Computed values

formula & space group & case & functional & remark & result & measured \\
\hline
monoclinic TiZn$_5$ & No. 10 & - & r2SCAN & - & average volume per atom 14.4 Å^3/atom & - \\
rhombohedral Cd$_2$Zn$_3$Se$_4$Te & No. 160 & - & TASK & - & theoretical band gap E$_g$ 1.16 eV & - \\
BeZn2SeTeS & Cm & - & HSE06 & - & average volume per atom 21.8 Å^3/atom & - \\
orthorhombic InGaMgO$_4$ & No. 74 & - & PET-OMat-S (machine-learned potential) & - & average volume per atom 12.1 Å^3/atom & - \\
orthorhombic palladium diantimonide & No. 58 & - & PET-OMAD-S (machine-learned potential) & without LO-TO splitting & ω$_{max}$(Γ) 205 cm^-1 & - \\
cubic Ba$_2$TiSnSe$_6$ & No. 225 & - & PBEsol & - & incompressibility 54 GPa & - \\
tetragonal ZrSn$_3$O$_8$ & No. 121 & - & SevenNet-0 (machine-learned potential) & doubtful: the cell and its end members may not have kept one structure & excess enthalpy over a mechanical mixture of P42/nmc ZrO$_2$ and P42/nmc SnO$_2$ -5.455 meV/atom & - \\
TiPdAs & P-62m & - & HSE06 & - & D(E) averaged from about 0.2 eV below to about 0.2 eV above E$_F$ 0.105 states/eV per atom; spin polarization near the Fermi level 2.92 %; highest spin moment of any atom 0.935 Bohr magnetons & - \\
rhombohedral Zn$_5$STe$_4$ & No. 160 & +2.25% shear strain between [11-20] and [0001] & PET-MAD-S 1.6 (machine-learned potential) & - & minimum optical phonon frequency ω$_{min}$ at the Γ point (imaginary modes negative) 32.24 cm^-1 & - \\
orthorhombic HgCd$_3$Te$_4$ & No. 38 & - & PBEsol & - & average volume per atom 34.2 Å^3/atom & - \\
HfZr2Se6 & R-3 & - & r2SCAN+D3(BJ) & - & average volume per atom 25.4 Å^3/atom & - \\
RuCo5 & P-62m & - & PET-OMat-S (machine-learned potential) & - & average volume per atom 11.2 Å^3/atom & - \\
tetragonal Hf$_2$NiAu & No. 99 & - & WC & - & D(E) averaged from about 0.2 eV below to about 0.2 eV above E$_F$ 0.610 states/eV per atom; ⟨v$_F$⟩ 3.908 10⁵ m/s & - \\
rhombohedral InAlSb$_2$ & No. 160 & +0.75% biaxial strain in the (0001) plane & HSE06 & - & theoretical band gap E$_g$ 1.02 eV & - \\
YPdAs & P63mc & - & PBEsol & - & elastic constant C$_{33}$ 130.2 GPa; elastic constant C$_{44}$ 49.58 GPa; ν (Hill average) 0.315; longitudinal sound velocity v$_l$ (polycrystalline) 4.753 km/s; speed of sound (shear waves, polycrystal) 2.469 km/s; Debye temperature Θ$_D$ from the average sound velocity 306.7 K & - \\
cubic indium mononitride & - & -1% uniaxial strain along [110] & PET-MAD-S 1.6 (machine-learned potential) & - & energy relative to the unstrained structure 0.801 meV/atom; uniaxial stress σ (positive in tension) -1.570 GPa & - \\
monoclinic hafnium triselenide & No. 11 & -1.5% biaxial strain in the (001) plane & HSE06+D3(BJ) & doubtful: the result may have an error that comes from the set-up or the analysis & theoretical minimum direct band gap 0.755 eV; average of the two in-plane principal stresses (tension taken as positive) -2.180 GPa & - \\
orthorhombic Sn$_3$PtO$_8$ & No. 71 & - & r2SCAN & - & harmonic average of the effective mass of holes over crystal directions 2.049 mₑ; VRH shear modulus G 96.68 GPa; Hill Young's modulus E$_H$ 252.9 GPa; frequency of the highest optical mode at Γ in the computed cell 778.9 cm^-1; excess enthalpy over a mechanical mixture of Pnnm PtO$_2$ and Pnnm SnO$_2$ 15.42 meV/atom; ν (Hill average) 0.308 & - \\
RbBaP & F-43m & - & PBEsol & - & ν (Hill average) 0.321; longitudinal sound velocity v$_l$ (polycrystalline) 3.190 km/s; speed of sound (shear waves, polycrystal) 1.639 km/s; Debye temperature Θ$_D$ from the average sound velocity 163.1 K & - \\
monoclinic Cu$_4$SnSiS$_6$ & No. 8 & - & WC & - & theoretical band gap E$_g$ 0.28 eV & Cu2Sn0.5Si0.5S3 (alloy, Cc): band gap 1.4 eV \\
tetragonal BeCuAgGeS$_4$ & No. 82 & - & CAM-B3LYP+SOC & - & theoretical minimum direct band gap 4.550 eV & - \\
monoclinic TaGa$_2$F$_8$ & No. 12 & - & r2SCAN+rVV10 & - & minimum optical phonon frequency ω$_{min}$ at the Γ point (imaginary modes negative) -71.90 cm^-1 & - \\
tetragonal Li$_2$IBr & No. 122 & - & TASK & doubtful & CBM effective mass 0.50 mₑ & - \\
rhombohedral InGa$_3$PSb$_3$ & No. 160 & - & PBEsol & - & D(E) averaged from about 0.4 eV below to about 0.4 eV above E$_F$ 0.070 states/eV per atom; VRH shear modulus G 29.88 GPa; Hill Young's modulus E$_H$ 75.78 GPa; elastic constant C$_{11}$ 97.53 GPa; elastic constant C$_{12}$ 33.35 GPa; elastic constant C$_{13}$ 30.67 GPa & - \\
cubic NiSnP & No. 216 & - & r2SCAN & - & D(E) averaged from about 0.2 eV below to about 0.2 eV above E$_F$ 0.589 states/eV per atom; ⟨v$_F$⟩ 5.414 10⁵ m/s & - \\
monoclinic SrAgI$_2$Br & No. 5 & - & HSE06 & - & speed of sound (shear waves, polycrystal) 1.250 km/s; Debye temperature Θ$_D$ from the average sound velocity 125.1 K & - \\
Lu3InC2F4 & Cm & - & PBEsol & doubtful: two programs disagree under PBEsol & average volume per atom 13.7 Å^3/atom & - \\
monoclinic Hf$_3$TiO$_8$ & No. 12 & - & PBEsol & - & minimum optical phonon frequency ω$_{min}$ at the Γ point (imaginary modes negative) 68.65 cm^-1; direction-averaged optical dielectric constant 5.486; directionally averaged long-wavelength refractive index 2.342 & - \\
orthorhombic mercury(II) selenide & No. 62 & -2.25% biaxial strain in the (100) plane, other dimensions held & rVV10 & - & minimum optical phonon frequency ω$_{min}$ at the Γ point (imaginary modes negative) 18.60 cm^-1 & - \\
Ta2Nb3Ge & R-3m & - & r2SCAN & - & ρ 11.10 g cm⁻³; ⟨d$_{NN}$⟩ 2.799 Å; unit-cell parameter a 5.280 Å; lattice parameter c 13.26 Å; average Nb-site bond length (6 nearest neighbors) 2.655 Å & - \\
trigonal AuAg$_2$Sn & No. 156 & - & LDA & - & D(E) averaged from about 0.2 eV below to about 0.2 eV above E$_F$ 0.303 states/eV per atom; ⟨v$_F$⟩ 11.10 10⁵ m/s & - \\
β-gold monoselenide & - & - & rVV10 & - & minimum optical phonon frequency ω$_{min}$ at the Γ point (imaginary modes negative) 52.70 cm^-1 & - \\